r2SCANh run on TlScZr3Ti4O16 in P1 finished: calculated band gap with SOC = 4.87 eV, density = 3.94 g/cm³, energy above the convex hull of competing phases = 103 meV per atom
r2SCAN+U run on Cs3Cu5O4 in C2/m finished: calculated band gap with SOC = 1.49 eV
HSE06 run on ordered In0.25Ga1.75O3 in P-1 finished: calculated band gap with SOC = 3.93 eV, density = 6.02 g/cm³, energy above the convex hull of competing phases = 7 meV per atom
HSE06 run on Rb2Tl2HgMn5Te8 in Pccm finished: calculated band gap with SOC = 1.60 eV
derived from HSE06 and from r2SCAN's bands fitted to HSE06's (with spin-orbit coupling) run on Ca4SbBr5 in I41/amd, temperature: 300, bands: hse06, carriers: holes, doping: 19 finished: calculated band gap with SOC = 2.58 eV
HSE06 run on TiGe7O16 in Cmmm finished: calculated band gap with SOC = 3.32 eV, energy above the convex hull of competing phases = 8 meV per atom
derived from HSE06 and from r2SCAN's bands fitted to HSE06's (with spin-orbit coupling) run on BeH2 (beryllium hydride) in P42/mnm, temperature: 300, bands: hse06, carriers: electrons, doping: 19 finished: calculated band gap with SOC = 4.42 eV
HSE06 run on Zr7TiNb8O24N8 in P1 finished: calculated band gap with SOC = 3.16 eV, density = 6.06 g/cm³, energy above the convex hull of competing phases = 15 meV per atom
HSE06 run on In2Si3TeO12 in P2 finished: calculated band gap with SOC = 4.20 eV, density = 5.77 g/cm³, energy above the convex hull of competing phases = 107 meV per atom
HSE06 run on Hf7TiO16 in P1 finished: calculated band gap with SOC = 4.74 eV
PBE0 run on Ca4HfTi3Si4O20 in P-1 finished: calculated band gap with SOC = 5.72 eV, energy above the convex hull of competing phases = 4 meV per atom
derived from HSE06 and from r2SCAN's bands fitted to HSE06's (with spin-orbit coupling) run on LiNbO3-type zinc metastannate in R3c, temperature: 300, bands: hse06, carriers: electrons, doping: 19 finished: calculated band gap with SOC = 3.14 eV; vs measured: band gap 3.4 eV
r2SCAN's bands with HSE06's correction to the gap (with spin-orbit coupling) run on LiTaN2 in R-3m, temperature: 300, carriers: holes, doping: 19 finished: calculated band gap with SOC = 2.08 eV
r2SCANh run on Zn3Si2As6H4 in Fdd2 finished: calculated band gap with SOC = 2.26 eV, energy above the convex hull of competing phases = 48 meV per atom
r2SCAN+U run on Na6Cu3Ti2GeO12 in Pc finished: calculated band gap with SOC = 1.62 eV
HSE06 run on HgCd3In2As2S4 in P1 finished: calculated band gap with SOC = 1.21 eV, energy above the convex hull of competing phases = 38 meV per atom
r2SCAN run on 2H-gallium antimonide, temperature: 900, carriers: electrons, doping: 19 finished: calculated band gap with SOC = 0.19 eV; vs measured: GaSb (P63mc): band gap 0.84 eV (nanostructure, monochromated valence EELS onset)
HSE06 run on TaNb3B4O16 in P-4m2 finished: calculated band gap with SOC = 4.44 eV, density = 5.98 g/cm³, energy above the convex hull of competing phases = 0 meV per atom
HSE06 run on RbB18N18(N3) in Pm finished: calculated band gap with SOC = 4.71 eV
HSE06 run on BiSbO3 in R3c finished: calculated band gap with SOC = 3.33 eV, energy above the convex hull of competing phases = 114 meV per atom
HSE06 run on Sr2TiTa2WO12 in P3 finished: calculated band gap with SOC = 5.13 eV, density = 6.27 g/cm³, energy above the convex hull of competing phases = 31 meV per atom
HSE06 (with r2SCAN's spin-orbit coupling added) run on GaGeSe in P-3m1, gap: HSE06, wavelength: 589, thickness: 500 finished: calculated band gap with SOC = 0.98 eV, calculated direct–fundamental bandgap difference ΔEg with spin-orbit coupling (SOC) = 0.00 eV
HSE06 run on K6LiCu3Si2As6 in R32 finished: calculated band gap with SOC = 0.65 eV
r2SCANh run on Li5Sc4NbRh4CdSn5 in I-4 finished: calculated band gap with SOC = 1.32 eV, density = 7.02 g/cm³, energy above the convex hull of competing phases = -15 meV per atom
derived from HSE06 and from r2SCAN's bands fitted to HSE06's (with spin-orbit coupling) run on BeTe in F-43m finished: calculated band gap with SOC = 2.39 eV; vs measured: band gap 2.8 eV
HSEsol run on Hf2TiNb3O9N3 in P21 finished: calculated band gap with SOC = 3.58 eV, density = 7.59 g/cm³, energy above the convex hull of competing phases = 65 meV per atom
r2SCAN's bands with HSE06's correction to the gap (with spin-orbit coupling) run on Bi6TeO12 in R-3, temperature: 900, carriers: electrons, doping: 19 finished: calculated band gap with SOC = 3.37 eV
HSE06 run on Ca2RuC18H18Br6 in P-3 finished: calculated band gap with SOC = 2.16 eV
HSE06 run on Li4Zn5In2SnN8 in P-42m finished: calculated band gap with SOC = 1.21 eV, density = 5.86 g/cm³, energy above the convex hull of competing phases = 84 meV per atom
r2SCAN's bands with HSE06's correction to the gap (with spin-orbit coupling) run on chalcopyrite zinc germanium nitride, temperature: 300, carriers: electrons, doping: 19 finished: calculated band gap with SOC = 2.95 eV; vs measured: ZnGeN2 (orthorhombic, Pna21): band gap 3.3 eV (direct)
r2SCAN's bands with HSE06's correction to the gap (with spin-orbit coupling) run on AgGaSi2As2P2 in C2, temperature: 300, carriers: holes, doping: 19 finished: calculated band gap with SOC = 1.21 eV
HSE06 run on Au4Ga3RhO8 in P63/mmc finished: calculated band gap with SOC = 1.04 eV